Simulation summary

| crystal | space group | case | method | remark | result | lab value |
|---|---|---|---|---|---|---|
| tetragonal InFe2Si | P4/mmm | - | HSE06 | doubtful: the cell isn't fully relaxed | electronic density of states near the Fermi level (within about 0.2 eV) 0.376 states/eV per atom; degree of spin polarisation around E_F -25.12 %; maximum site-projected spin moment 2.693 μB | - |
| hexagonal ZrU2 | P6/mmm | - | r²SCAN | - | V/N 21 Å3/atom | - |
| tetragonal Nb5V3 | P4/mmm | using the V3Mo5 cell parameters | MS2 | - | electronic density of states near the Fermi level (within about 0.2 eV) 1.482 states/eV per atom | - |
| Hf2BiAs | R-3m | - | SCAN+rVV10 | - | calculated VBM–CBM gap 0.0 eV | - |
| tetragonal Ni5AuPt4 | P4/mmm | FM ordering | HISS | - | electronic density of states near the Fermi level (within about 0.4 eV) 0.297 states/eV per atom; degree of spin polarisation around E_F -37.35 %; maximum site-projected spin moment 1.357 μB | - |
| triclinic Sn2Hg3Rb2S8 | P-1 | - | MS0 | doubtful: it includes the strain energy of another functional's geometry | enthalpy of formation -0.6 eV/atom | - |
| rhombohedral Cu2Co7Y3 | R-3m | - | PBEsol | - | V/N 14 Å3/atom | - |
| monoclinic LiRb2I3Br6 | C2/m | - | CAM-B3LYP | - | calculated minimum direct band gap 5.888 eV | - |
| tetragonal PtCo3Fe3Mn | P4mm | - | optB88-vdW | not the ground state | magnetic moment 1.9 μB/atom | - |
| La2NiVO6 | R-3 | at 3 GPa | SevenNet-0 (machine-learned potential) | - | V/N 12 Å3/atom | - |
| rhombohedral CrCoLa2O6 | R-3 | - | PBE+U | - | maximum site-projected spin moment 2.890 μB | - |
| orthorhombic ordered Hf0.5Ti0.5MoSi2 | Pmm2 | 3 GPa | PBEsol | - | electronic density of states near the Fermi level (within about 0.2 eV) 0.423 states/eV per atom | - |
| ScAlTa2O8 | P2 | - | HSE06 | - | calculated minimum direct band gap 5.450 eV; median optical excitation energy 10.02 eV | - |
| tetragonal CuK3S2 | I4_1/amd | - | r²SCAN | - | enthalpy of formation -1.1 eV/atom | - |
| TiCr2NbO8 | C222 | - | HSE06 | - | maximum site-projected spin moment 2.538 μB | - |
| Al3InP4S12Se4 | P1 | on the lattice of Al3GaP4S12Se4 | r²SCAN | - | photon energy at which the absorption coefficient reaches 10 μm⁻¹ 3.429 eV; optical reflectivity at a wavelength of 589 nm 19.43 %; n(589 nm) 2.576; Im(ñ) at 589 nm 0.000; n(193 nm) 2.281; Im(ñ) at 193 nm 1.506 | - |
| cubic VRbN2 | Fd-3m | using the CsVN2 cell parameters | r²SCAN | - | calculated minimum direct band gap 0.753 eV | - |
| monoclinic TiTlSe2 | C2/c | - | vdW-DF-C09 | - | maximum site-projected spin moment 0.931 μB | - |
| Sr2AsF | R-3m | - | PBEsol | - | electron band mass 0.25 m_e | - |
| hexagonal Zn4Mg3Si2 | P-62m | - | PET-OMAD-S (machine-learned potential) | - | compression modulus 72 GPa | - |
| orthorhombic V2TaSi6 | C222 | (001) in-plane biaxial strain of -1.5% | PBEsol | - | V/N 13 Å3/atom | - |
| orthorhombic Ni2Ir3GeSi4 | Amm2 | - | PBEsol | - | V/N 14 Å3/atom | - |
| monoclinic ZnCd3Mg2S6 | P2/m | - | PBEsol | - | enthalpy of formation -0.8 eV/atom | - |
| C2H6Mg | P21/c | - | r2SCAN+D3(BJ) | - | D_calc 1.206 g/cm³; average nearest-neighbor distance ⟨d_NN⟩ 1.216 Å; length of lattice vector a 6.763 Å; lattice constant b 7.451 Å; lattice parameter c 6.524 Å; β (conventional cell) 114.4 ° | - |
| Ti6CrSb2 | Amm2 | at 6 GPa | r2SCAN-L | - | calculated VBM–CBM gap 0.0 eV | - |
| tetragonal PdSr3La | I4mm | - | PBEsol | without LO-TO splitting | highest Γ-point phonon frequency 150 cm⁻¹ | - |
| tetragonal CuMn7O8 | P4/mmm | - | HSE06 | not the ground state | magnetic moment 2.2 μB/atom | - |
| hexagonal MoTiAs | P-62m | - | MACE-MPA-0 (machine-learned potential) | - | c44 88.65 GPa; ν_VRH 0.324; aggregate compressional wave velocity V_P 6.219 km s⁻¹; transverse elastic wave velocity in the polycrystal 3.176 km s⁻¹; elastic Debye temperature θ_D 425.5 K | - |
| orthorhombic CdBa2S3 | Pnma | - | r²SCAN | - | V/N 28 Å3/atom | volume = 27.77 Å³/atom (diffraction) |
| monoclinic TiCsSe2 | C2/c | (100) in-plane biaxial strain of -1% | PET-OMat-S (machine-learned potential) | - | E(ε) − E(0) 0.734 meV per atom; avg. in-plane stress (+ = tension) -0.308 GPa | - |
| tetragonal AlFeSc2C | P4/mmm | - | r2SCAN+rVV10 | - | calculated VBM–CBM gap 0.0 eV | - |
| cubic NbKO3 | - | +2% axial strain in the [001] direction | DD-PBE0 | - | photon energy at which the absorption coefficient reaches 10 μm⁻¹ 3.509 eV; optical reflectivity at a wavelength of 589 nm 17.04 %; n(589 nm) 2.406; Im(ñ) at 589 nm 0.000; n(193 nm) 1.381; Im(ñ) at 193 nm 1.880 | unstrained NbKO3 (Amm2): refractive index = 2.33 (at 633 nm) |